Calculated properties

V3Ti [#65] by PBEsol => cell volume per atom 13.8 Å3/atom
TcSrN3 [#15] by r2SCAN => cell volume per atom 16.6 Å3/atom
Al5FeTc4 [#47] by r2SCAN => cell volume per atom 14.0 Å3/atom
ZnCu3Mg2 [#166] by r2SCAN => cell volume per atom 14.4 Å3/atom
SnCdCu2SeS3 [#8] by r2SCAN => cell volume per atom 22.0 Å3/atom
Al3GaN4 [#6] by r2SCAN => cell volume per atom 10.7 Å3/atom
zirconium pentatelluride (ZrTe5) [#63] by r²SCAN+D4 => cell volume per atom 34.4 Å3/atom
SnTi9O20 [#12] by HSE06 => cell volume per atom 10.5 Å3/atom
Mo2Be [I4/mcm] by r2SCAN => cell volume per atom 13.0 Å3/atom
Sr3CaS4 [Cmmm] by r2SCAN => cell volume per atom 26.5 Å3/atom
AlInAs2 [#160] by HSE06 => cell volume per atom 25.6 Å3/atom
Ag2Sr3 [#148] by r2SCAN => cell volume per atom 35.8 Å3/atom [expt.: volume 35.54 Å³/atom (diffraction)]
Ru2CaC2 [#70] by r2SCAN => cell volume per atom 13.4 Å3/atom
thortveitite-type zinc pyrophosphate by r2SCAN => cell volume per atom 10.8 Å3/atom [expt.: Zn2P2O7 (C2/c): volume 11.02 Å³/atom (350 K, diffraction)]
Sc3SnSb2 [Cmcm] by r2SCAN => cell volume per atom 24.9 Å3/atom
Pd4ErCa3 [#123] by r2SCAN => cell volume per atom 21.4 Å3/atom
Ga2Cu2Ca [#139] by r2SCAN => cell volume per atom 17.6 Å3/atom
La2Ni3Ga [P63/mmc] by PBEsol => cell volume per atom 19.5 Å3/atom
BiInTi6 [#200] by PBEsol => cell volume per atom 17.7 Å3/atom
PtCaSr [#14] by r2SCAN => cell volume per atom 30.3 Å3/atom
lautite (CuAsS) by r²SCAN+rVV10 => cell volume per atom 19.0 Å3/atom [expt.: volume 19.35 Å³/atom (298 K, diffraction)]
RbSr(CO3)F [P-6m2] by r2SCAN => cell volume per atom 16.6 Å3/atom [expt.: volume 16.65 Å³/atom (293 K, diffraction)]
Ba2GeAs2 [P21/c] by r2SCAN => cell volume per atom 31.8 Å3/atom
Tl2Pd3Sr [#191] by r2SCAN => cell volume per atom 21.9 Å3/atom